First-principles data

PET-OMAD-S (machine-learned potential) gives MoWTa6 (space group I4/mmm) (under biaxial strain of +0.5% in the (110) plane) a volume per atom of 17.1 A^3/atom.
WC predicts that HfTi2Cu (space group P4/mmm) has a volume per atom of 16.5 A^3/atom.
DFT-PBEsol gives Ti5Te4 (space group I4/m) a volume per atom of 20.7 A^3/atom. In the lab, it shows a volume of 21.65 Å³/atom (diffraction).
r2SCAN+rVV10 predicts that MoHfSnSe6 (space group P3m1) has a volume per atom of 23.9 A^3/atom.
DFT (LDA) predicts that AlS (space group P63/mmc) has a volume per atom of 20.8 A^3/atom.
PET-MAD-S 1.6 (machine-learned potential) predicts that Ga5CoU (space group P4/mmm) (under biaxial strain of +1.5% in the (001) plane) has a volume per atom of 16.9 A^3/atom. As measured, unstrained Ga5CoU (P4/mmm) has a volume of 17.21 Å³/atom (diffraction).
DFT-PBEsol gives BaZnGeS4 (space group P21/m) a volume per atom of 23.9 A^3/atom.
GFN1-xTB (tight binding) predicts that CdAg2Br2I2 (space group P1) has a volume per atom of 35.0 A^3/atom.